We ran r2SCAN on KAgF2 (R-3m, No. 166) and found that its average volume per atom is 21 Å^3/atom.
When AgAlS2 (P3m1, No. 156) (+1% biaxial strain in the (10-10) plane) is calculated with r²SCAN+D3(BJ), the average volume per atom is 18 Å^3/atom. In experiments on unstrained AgAlS2 (P3m1), the volume is 18.14 Å³/atom (diffraction).
We ran LDA on Cd2SbI (I-42d, No. 122) and found that its average volume per atom is 36 Å^3/atom.
We ran GFN1-xTB (tight binding) on InGaAl2P4 (P-42m, No. 111) and found that its average volume per atom is 23 Å^3/atom.
When Al2Pt (I4/mcm, No. 140) is calculated with PBEsol, the average volume per atom is 16 Å^3/atom. Experiment gives Al2Pt (Fm-3m) a volume of 17.20 Å³/atom (diffraction).
When Hg2SeTe (P3m1, No. 156) (+1.5% uniaxial strain along [1-100]) is calculated with PET-OMAD-S (machine-learned potential), the average volume per atom is 32 Å^3/atom.
When CoTlSi (P21/m, No. 11) is calculated with MACE-MPA-0 (machine-learned potential), the average volume per atom is 17 Å^3/atom.
We ran SOGGA on Ti2Mo2N3 (C2/m) and found that its average volume per atom is 11 Å^3/atom.
We ran HSE12s on Na2MoO2S2 (C2/c) and found that its average volume per atom is 22 Å^3/atom.
We ran HSE06 on MoTiCN (R3m, No. 160) (at 7.5 GPa) and found that its average volume per atom is 10 Å^3/atom.
We ran r²SCAN+SOC on YN2 (C2/c, No. 15) and found that its average volume per atom is 13 Å^3/atom.
When La2PdCu (Amm2) is calculated with r2SCAN, the average volume per atom is 25 Å^3/atom.
We ran SevenNet-l3i5 (machine-learned potential) on Pb4CoCuAg2N2 (I4/mmm) and found that its average volume per atom is 21 Å^3/atom.
We ran r2SCAN on monoclinic HfO2 (P21/c) and found that its average volume per atom is 11 Å^3/atom. Experimentally, it has a volume of 11.53 Å³/atom (diffraction).
We ran r2SCAN on NaO3 (Imm2) and found that its average volume per atom is 12 Å^3/atom. As measured, it has a volume of 13.33 Å³/atom (diffraction).
When Sc3NbN4 (Cmmm, No. 65) is calculated with PBEsol, the average volume per atom is 11 Å^3/atom.